- Am2Mo3Si4 (P21/c): PBEsol Hubbard-I promotion energy of an f electron into empty conduction states 2.5 eV
- orthorhombic LiLa4CuO8 (Cmmm, No. 65): PBE theoretical Eg (direct) 0.70 eV
- cubic Li3VO4 (lithium orthovanadate) (P-43m, No. 215): r²SCAN ΔEf -2.53 eV per atom
- Cs2PdBr5 (I4/mmm): HSE06 with spin-orbit coupling offset of the lowest direct bandgap above the fundamental bandgap (HSE06 hybrid functional with spin–orbit interaction) 0.03 eV, decrease in the HSE06 bandgap on including SOC 0.01 eV
- cubic Eu2Pt (Pa-3, No. 205): PBE crystallographic density Dx 8.68 g/cc, E_hull (compound itself excluded from the hull) 59 meV per atom, cohesive energy per atom 3.87 eV per atom, DOS(EF) 1.20 per eV per atom
- tetragonal SmIn6Ga (P4/mmm, No. 123): r²SCAN ΔEf -0.26 eV per atom
- cubic HgTe (mercuric telluride) (Pm-3m, No. 221): r2SCAN+D4 ΔEf 0.26 eV per atom [experiment: HgTe (F-43m): formation enthalpy = -33.9 kJ/mol (298 K)]
- NaInF4 (I41/amd): r2SCANh volume per atom 11.8 Å^3/atom
- SnSb2Te4 (R-3m): PBE volume per atom 33.9 Å^3/atom [experiment: volume = 31.94 Å³/atom (diffraction)]
- monoclinic InTeF7 (P21, No. 4): r2SCAN+rVV10 theoretical Eg (direct) 4.34 eV
- monoclinic CoPdBr5 (C2/c, No. 15): r2SCAN+rVV10 crystallographic density Dx 5.32 g/cc, E_hull (compound itself excluded from the hull) 87 meV per atom, cohesive energy per atom 2.79 eV per atom
- Ca6Ti6GeF40 (C2/m): HSE06 volume per atom 18.4 Å^3/atom
- tetragonal CaMn2As2 (I4/mmm, No. 139): r2SCAN+rVV10 crystallographic density Dx 4.96 g/cc, E_hull (compound itself excluded from the hull) 76 meV per atom, cohesive energy per atom 3.89 eV per atom
- SrCrSiO4 (C2/c): r2SCAN+U crystallographic density Dx 4.09 g/cc, E_hull (compound itself excluded from the hull) 71 meV per atom
- hexagonal NaNbSe2 (P63/mmc, No. 194): r2SCAN+rVV10, quasi-harmonic to first order αV/3 at 300 K (r2SCAN) 11.9 ppm/°C, average linear thermal expansion coefficient from 300 to 1000 K calculated with r2SCAN 12.6 ppm/°C, thermodynamic Gruneisen parameter γth at T = 300 K from the r2SCAN meta-GGA 1.30
- tetragonal Ra2AcTaO6 (I4/m, No. 87): r2SCANh ΔEf -3.28 eV per atom
- orthorhombic Na2ZnSi2O6 (Fdd2, No. 43): r²SCAN net spin moment 0.00 μB per atom
- trigonal RbLiSiF6 (P-31c, No. 163): r²SCAN crystallographic density Dx 2.97 g/cc, E_hull (compound itself excluded from the hull) 17 meV per atom, cohesive energy per atom 4.75 eV per atom
- tetragonal TiSi5O12 (I-4m2, No. 119): r²SCAN crystallographic density Dx 1.66 g/cc, cohesive energy per atom 6.46 eV per atom
- rhombohedral Cu3NbMoO7 (R3m, No. 160), NSP calculation: PBE crystallographic density Dx 1.11 g/cc, cohesive energy per atom 5.31 eV per atom
- Rb5(ClO4)Cl4 (C2/m): r2SCAN+rVV10 net spin moment 0.00 μB per atom
- triclinic Ba2YGaTe5 (P-1, No. 2): r²SCAN ΔEf -1.55 eV per atom
- hexagonal Rh3Sn (P63/mmc, No. 194): r²SCAN net spin moment 0.00 μB per atom
- LiAlO2 (P63mc): r²SCAN crystallographic density Dx 3.40 g/cc, E_hull (compound itself excluded from the hull) 20 meV per atom, cohesive energy per atom 5.66 eV per atom [experiment: LiAlO2 (γ, P41212): density = 2.615 g/cm³]